DFT results

PBE run on Sb2RuFeO6 in C2/m finished: cell volume per atom = 12.8 Å3/atom
rev-vdW-DF2 run on In4Se3S in P3m1 finished: cell volume per atom = 29.4 Å3/atom
PBEsol run on Sn3C2Ge in I-4m2 finished: cell volume per atom = 19.7 Å3/atom
PBEsol run on CsKMnH6 in F-43m finished: cell volume per atom = 17.2 Å3/atom
PBE run on CuScO2 in P-6m2, at 7.5 GPa finished: cell volume per atom = 11.9 Å3/atom [experiment: CuScO2 (P63/mmc) at ambient pressure: volume 12.79 Å³/atom (250 K, diffraction)]
PBE run on CuPt-type Ga2AsSb finished: cell volume per atom = 26.9 Å3/atom
r2SCAN run on GeSi3 in C2/m, at 4 GPa finished: cell volume per atom = 19.9 Å3/atom
SevenNet-l3i5+D3(BJ) (machine-learned potential) run on LuYSc2O6 in R32 finished: cell volume per atom = 12.4 Å3/atom